Calculated properties

At the DFT (PBEsol) level, Sn2GePb (P3m1) (-1% uniaxial strain along [0001]) shows a lattice constant a of 4.507 Å, a lattice constant c of 7.427 Å, a density of 6.574 g/cm³, a mean distance to the nearest neighbour of 2.743 Å, a shortest distance from Pb to its first shell of neighbours of 2.718 Å and a longest distance from Pb to its first shell of neighbours of 2.829 Å.
According to rigid-ion Morse (force field), BST50 (Fm-3m, cubic) (+0.8% [001] uniaxial strain) has a volume of 12.5 Å³ per atom.
According to DFT-LDA, BiRuO3 (bismuth ruthenium oxide) (R3m, rhombohedral) has a density of states within about 0.2 eV of the Fermi level of 0.660 states/eV per atom.
At the AM05 level, TaMo3S6Se2 (Imm2, orthorhombic) (+1% [100] uniaxial strain) shows a calculated band gap of 0.00 eV.
According to GLLB-SC, Ba2BiSbO6 (Fm-3m) (-1.2% biaxial strain in the (001) plane) has a hole mass (harmonic mean over directions) of 0.691 m_e.
At the r2SCAN+D3(BJ) level, BiBr3 (P6322) (-1.5% biaxial strain in the (0001) plane) (remark: doubtful: the result may have an error that comes from the set-up or the analysis) shows an electron effective mass of 0.40 electron masses.
According to r2SCAN+D3(BJ), LiNbNCl (P-6m2, hexagonal) (+2.4% (0001) biaxial strain, out-of-plane dimension fixed) has a calculated band gap of 0.00 eV.
At the DFT (PBEsol) level, cubic potassium tin iodide shows a volume of 46.2 Å³ per atom.
According to DFT (PBE), Ba2SbVO6 (P4/mmm, tetragonal) (spins antiparallel between neighbouring (100) planes) has a density of 6.470 g/cm³ and a mean distance to the nearest neighbour of 2.189 Å.
At the revPBE level, Ta5As6 (tantalum arsenide) (P6_3/mcm, hexagonal) (remark: doubtful: it includes the strain energy of another functional's geometry) shows a formation energy of -0.13 eV per atom.
At the DFT (PBEsol) level, WSiC2 (P3m1, trigonal) ((0001) in-plane biaxial strain of -0.5%) shows a volume of 11.4 Å³ per atom.
According to DFT (PBEsol), CeRhCd2In3 (P-4m2) (+2% biaxial strain in the (100) plane) has a magnetic moment of 0.09 μB per atom.
At the DFT (PBE) level, Pb3Sn2Se2Te3 (I4mm, tetragonal) (remark: without LO-TO splitting) shows a highest zone-center phonon of 139 cm⁻¹.
When HfSiS (P4/nmm) is measured, the volume is 16.52 Å³/atom (diffraction). According to PET-MAD-S 1.6 (machine-learned potential), HfSiS (P4/nmm, tetragonal) has a volume of 16.6 Å³ per atom.
At the PW91 level, a two-dimensional crystal of zirconium nitride bromide (using the ZrNCl cell parameters) shows a calculated smallest direct gap of 2.115 eV.
According to DFT (PBE), a two-dimensional crystal of NbWS2Se2 (biaxial in-plane strain ε = -0.75%) has a density of states within about 0.2 eV of the Fermi level of 0.663 states/eV per atom.